{"compound": "CsGeI₂Br", "space_group": "Pmmm, no. 47", "system": "(001) in-plane biaxial strain of -1%", "method": "GGA-PBE", "lowest optical phonon at the zone centre (negative if imaginary) [cm⁻¹]": -106.9}
{"compound": "NaLaZr₂O₆", "space_group": "Imm2, no. 44", "system": "(001) in-plane biaxial strain of +3.6%", "method": "GGA-PBEsol", "volume [Å³/atom]": 13.9}
{"compound": "trigonal tellurium", "method": "LDA", "shear modulus (Hill average) [GPa]": 29.88, "Young's modulus (Hill average) [GPa]": 74.92, "elastic constant C11 [GPa]": 75.92, "elastic constant C12 [GPa]": 19.22, "elastic constant C13 [GPa]": 46.55, "elastic constant C33 [GPa]": 107.5, "observed": "shear modulus 16 GPa (trigonal), Young's modulus 41 GPa, C11 32.57 GPa (trigonal, single crystal, 298 K), C12 8.45 GPa (single crystal), C13 24.5 GPa (single crystal), C33 72.2 GPa (trigonal, adiabatic)"}
{"compound": "CoNiGeSi", "space_group": "P21", "system": "-1.5% biaxial strain in the (010) plane", "method": "GGA-PBE", "density of states within about 0.2 eV of the Fermi level [states/eV per atom]": 0.448}
{"compound": "HfSiO₄ (hafnium orthosilicate)", "space_group": "Cmmm, no. 65", "method": "GW (G0W0 from LDA)", "calculated band gap [eV]": 4.03, "observed": "HfSiO4 (amorphous): band gap 6.0 eV"}
{"compound": "cubic SrVO₃", "space_group": "Pm3̄m, no. 221", "system": "spins antiparallel between neighbouring (001) planes", "method": "GGA-PBE", "remark": "doubtful", "magnetic moment [μB/atom]": 0.00}
{"compound": "Pb2Si4CGe5", "space_group": "P3m1", "system": "at 3 GPa", "method": "r2SCAN+rVV10", "lattice constant a [Å]": 3.396, "lattice constant c [Å]": 24.61, "density [g/cm³]": 6.094, "mean distance to the nearest neighbour [Å]": 2.352, "shortest distance from Pb to its first shell of neighbours [Å]": 2.448, "longest distance from Pb to its first shell of neighbours [Å]": 3.396}
{"compound": "ordered In₀.₅Ga₀.₅Se₀.₇₅Te₀.₂₅", "space_group": "Cm, no. 8", "system": "(100) in-plane biaxial strain of +1%", "method": "PET-OMAD-S+D3(BJ) (machine-learned potential)", "energy relative to the unstrained cell [meV/atom]": 1.442, "mean in-plane stress, positive in tension [GPa]": 0.879}